FeGa (space group Pmna)
functional: DFT (r2SCAN)
V/N: 13.0 Å³ per atom
expt.: FeGa (R-3m): volume 13.33 Å³/atom (diffraction)

orthorhombic Na2UO4 (sodium monouranate) (space group Pccn)
functional: r²SCANh
V/N: 14.7 Å³ per atom
expt.: volume 14.49 Å³/atom (diffraction)

monoclinic LaCoO3 (lanthanum cobaltate) (space group C2/c)
functional: hybrid DFT (HSE06)
V/N: 11.3 Å³ per atom
expt.: volume 11.11 Å³/atom (diffraction)

BaSrSiO4 (space group P-3m1)
functional: DFT (r2SCAN)
V/N: 15.6 Å³ per atom

cubic Hg3S2F2 (space group I2_13)
functional: r²SCAN+rVV10
V/N: 18.9 Å³ per atom
expt.: volume 19.26 Å³/atom (diffraction)

monoclinic MgBe2Te3 (space group Cc)
functional: DFT (r2SCAN)
V/N: 26.0 Å³ per atom

wurtzite cobaltous oxide (space group P6_3mc)
functional: r²SCAN+U+rVV10
V/N: 11.8 Å³ per atom
expt.: CoO (Fm-3m): volume 9.68 Å³/atom (diffraction)

NaSbI4 (space group P2/c)
functional: r²SCAN+rVV10
V/N: 39.5 Å³ per atom